Computed values

[PET-OMat-S (machine-learned potential)] Sc2Ti2ReAl3 (I-4m2): bulk modulus K = 113 GPa
[MACE-MPA-0 (machine-learned potential)] BaCuZn2 (R-3m) (remark: without LO-TO splitting): maximum zone-center phonon frequency (no LO-TO splitting) = 171 cm^-1
[MVS] Mo2HfO8 (P-3m1, trigonal): directionally averaged hole effective mass (harmonic mean) = 4.343 m_0
[r²SCAN-L] NpBr3 (P63/m, hexagonal), under biaxial strain of +1.6% in the (0001) plane: highest spin moment of any atom = 3.957 μB, strain energy = 0.837 meV per atom, mean in-plane stress σ∥ (positive = tensile) = 0.461 GPa
[MACE-MPA-0 (machine-learned potential)] Mg2ScIn3 (Cmmm): cell volume per atom = 22.6 Å3/atom
[r²SCAN] NbGdO4 (C2/c, monoclinic): directionally averaged hole effective mass (harmonic mean) = 1.662 m_0, highest spin moment of any atom = 6.934 μB
[DFT-LDA] Zn4CsP2As (P4/mmm, tetragonal): bulk modulus K = 50 GPa
[HSE12s] CuAgRuCo (Pmm2, orthorhombic) (remark: doubtful: it relaxed to a cell whose proportions differ from the given one's by over 8%): cell volume per atom = 14.7 Å3/atom
[r²SCANh] stannite Cu2CdSnS4 (I-42m), +0.5% uniaxial strain along [100]: calculated min. direct gap = 1.037 eV; vs observed: unstrained Cu2CdSnS4 (tetragonal, I-42m): band gap = 1.38 eV
[HSE] OsKRbO2F4 (Cm, monoclinic): calculated min. direct gap = 3.227 eV
[HSE] BaLaNiSbO6 (Cm), at 2 GPa: highest spin moment of any atom = 1.738 μB
[r²SCAN] tetragonal CoLa2O4 (I4/mmm, tetragonal): cell volume per atom = 13.5 Å3/atom; vs observed: CoLa2O4 (Cmce): volume = 13.50 Å³/atom (diffraction)
[DFT-LDA] ZrTiMo2S8 (P-6m2): electronic DOS in a window of about ±0.4 eV centered on the Fermi energy = 0.302 states/eV per atom
[evGW@r²SCAN] AuYOS (Cmme, orthorhombic), under biaxial strain of +2% in the (001) plane: calculated min. direct gap = 1.144 eV
[SG4] Tl3AgAu2Ca3 (P-62m, hexagonal): cell volume per atom = 23.8 Å3/atom
[DFT-LDA] AlAu2Y (Fm-3m, cubic): calculated band gap = 0.00 eV